DFT results

The (001) facet of TaW [P1̄, No. 2] (film 9.1 angstroms in thickness) was studied in r2SCAN, where its calculated band gap equals 0.0 eV.
Within r2SCAN, the (101) facet of SrNi₄Sn₂ [I4/mcm, No. 140] (film 13.7 angstroms in thickness) is found to have a calculated band gap of 0.0 eV.
The (010) facet of NaMn₃O₆ [C2/m, No. 12] (film 12.6 angstroms in thickness) was studied in r2SCAN (remark: doubtful: the gap is so narrow that the bands may be crossed or inverted), where its calculated band gap equals 0.1 eV.
HfTaB4 [P6/mmm] was studied in LDA, where its calculated band gap equals 0.0 eV.
Nb₂MoCo [Fm3̄m, No. 225] was studied in HISS, where its calculated band gap equals 0.0 eV.
LaRuCoB2 [I-4m2] was studied in HISS+SOC, where its calculated band gap equals 0.0 eV.
The (110) facet of Mo₃Cr [P4/mmm, No. 123] (film 4.3 angstroms in thickness) was studied in PBEsol+DMFT, where its calculated band gap equals 0.0 eV.
The (100) facet of Cs₂MnF₂Cl₄ [I4/mmm, No. 139] (film 13.8 angstroms in thickness) was studied in PBEsol, where its calculated band gap equals 1.3 eV.
The (112̄0) facet of Ba₂Pd₆GeAs [R3̄m, No. 166] (film 10.0 angstroms in thickness) was studied in HSE06, where its calculated band gap equals 0.0 eV.
The (11-20) surface of RhAl3 [P63/mmc] (6.4 Å film) was studied in r2SCAN+D3(BJ), where its calculated band gap equals 0.0 eV.
A (100) film of RuB2 (about 10 Å thick, with Ir for the outermost Ru) was studied in HSE06, where its calculated band gap equals 0.0 eV.
Within PBEsol, Pd₅Zn [P4/mmm, No. 123] is found to have a calculated band gap of 0.0 eV.
Fe₅Ag₂Pt₂Ni [Pmm2, No. 25] was studied in HSE06, where its calculated band gap equals 0.0 eV.
Within HISS, the (010) facet of Cs₂K₂OsO₄ [C2/m, No. 12] (film 12.8 angstroms in thickness) is found to have a calculated band gap of 2.0 eV.
Ga4Se4TeS [Pmm2] was studied in HSE06, where its calculated band gap equals 2.7 eV.
Within HSE06, the (101̄0) facet of LaRuZn [P6̄2m, No. 189] (film 18.0 angstroms in thickness) is found to have a calculated band gap of 0.0 eV.
Within HISS, the (100) facet of γ-TeO₂ [P2₁2₁2₁, No. 19] (film 4.3 angstroms in thickness) is found to have a calculated band gap of 5.5 eV. Experimentally, bulk TeO2 (amorphous) has an optical gap of 3.44 eV.
Within HSEsol, the (101̄1) facet of hcp Ru [P6₃/mmc, No. 194] (film 4.1 angstroms in thickness) is found to have a calculated band gap of 0.0 eV. Experiment gives bulk Ru (P63/mmc) a band gap of 0 eV (a metal, no gap).
The (101̄0) facet of Ta₄W₅ [P3̄m1, No. 164] (film 15.7 angstroms in thickness) was studied in HSE06, where its calculated band gap equals 0.0 eV.
Within r2SCAN+D3(BJ), a sheet of Ta2Te2Se [C2/m] (2 layers) is found to have a calculated band gap of 0.0 eV.
Na₂O [P4₂/mnm, No. 136] was studied in r2SCAN+D3(BJ), where its calculated band gap equals 1.5 eV.
Within HSE06, Pb2Sn2SeTe3 [Cm] is found to have a calculated band gap of 0.5 eV.
Ti5Te [Cmmm] was studied in HSE06, where its calculated band gap equals 0.0 eV.
A (001) film of Nb2VC2 (about 11 Å thick (on the ordered crystal's own axes), with Ta for the outermost V) was studied in HSE06, where its calculated band gap equals 0.0 eV.